Computed values

| crystal | space group | system | method | result | lab value |
|---|---|---|---|---|---|
| monoclinic Cd2BeZnS2Se2 | Pm | - | MACE-MPA-0 (machine-learned potential) | mean atomic volume 23 Å³ per atom | - |
| tetragonal RbClF | I4/mmm | - | HSE06 | calculated electronic band gap 4.8 eV | - |
| L12 Ni3Sn | Pm-3m | - | PET-OMat-S (machine-learned potential) | mean atomic volume 13 Å³ per atom | volume = 13.03 Å³/atom (diffraction) |
| MgZrPtAg | F-43m | - | HISS+SOC | mean atomic volume 18 Å³ per atom | - |
| tetragonal Zn2GaPN4 | I-4 | - | r2SCAN | CBM effective mass 0.30 m₀ | - |
| monoclinic Cs2CdZn2O4 | C2/m | - | PBEsol | mean electronic dielectric constant ε_∞ 4.425; direction-averaged n(0) 2.103 | - |
| trigonal Sn3Pt2S8Se2 | P3m1 | - | r2SCAN+rVV10+SOC | calculated electronic band gap 0.6 eV | - |
| triclinic YLu5WO12 | P1 | - | HSE12+SOC | calculated minimum direct band gap 4.821 eV | - |
| trigonal LaYO3 | P-3m1 | under an applied pressure of 5 GPa | HSE06 | calculated electronic band gap 5.5 eV | - |
| trigonal TlZnRhI6 | P312 | - | PBEsol | lowest zone-center optical phonon frequency (negative if imaginary) 20.98 1/cm | - |
| Na4GaCl5 | C2/m | - | OFR2 | ΔE_f -1.7 eV atom⁻¹ | - |
| tetragonal TiVCo2Sb2 | P-4m2 | - | BLYP | near-Fermi-level density of states (DOS, window half-width ≈ 0.2 eV) 0.685 states/eV per atom; spin polarization around the Fermi energy 93.43 %; largest local spin magnetic moment μ_spin 1.273 μB | - |
| cubic Y6AlGaN2 | Fm-3m | - | HSE06 | calculated electronic band gap 0.0 eV | - |
| orthorhombic Rh4AgLi | Pmmm | +2.4% shear, axes [010] and [001] | r2SCAN | mean nearest-neighbour (NN) spacing 2.528 Å; smallest first-neighbour distance of lithium 2.452 Å; maximum distance from Li to its first-shell neighbors 2.722 Å | - |
| cubic CoPt3Si8 | Pm-3m | - | PBEsol | mean atomic volume 15 Å³ per atom | - |
| monoclinic Cu2In2Te3S | C2 | - | PET-OMat-S (machine-learned potential) | lowest zone-center optical phonon frequency (negative if imaginary) 50.87 1/cm | - |